In experiments on Sb2Te3 (R-3m), the volume is 31.97 Å³/atom (302 K, diffraction).
Q: What does rev-vdW-DF2 give for Sb2Te3 (P-3m1)?
A: The atomic volume is 33.7 Å³/atom.

Task: estimate the GGA-PBEsol result for AlGaSe5 (I-4).
Answer: electron effective mass 0.21 m0

Q: What does PBEsol+DMFT give for Ni8Al3C (P422)?
A: The max. long-lived d moment (PM state) is 0.083 μ_B, the maximum instantaneous local moment of a d shell is 0.989 μ_B and the quasiparticle mass enhancement is 1.411.

Q: What does vdW-DF3-opt1 give for InGa5P5Sb (P3m1)?
A: The atomic volume is 22.5 Å³/atom.

Q: What does r²SCAN give for SrCa2TeO6 (R-3) (remark: without LO-TO splitting)?
A: The ω_max(Γ) is 713 1/cm.

Q: What does TASK give for Ba3MgO4 (Pm-3m)?
A: The electron effective mass is 0.37 m0.

Q: What does r²SCAN give for Zn2ZrTi (P4mm) (lattice fixed to that of Mg2ZrTi)?
A: The basal-plane ρλ is 11.84 10⁻¹⁶ Ω m² and the ρλ product along [001] is 21.26 10⁻¹⁶ Ω m².

Task: estimate the WC result for NaLiZnSe2 (P3m1).
Answer: electron effective mass 0.13 m0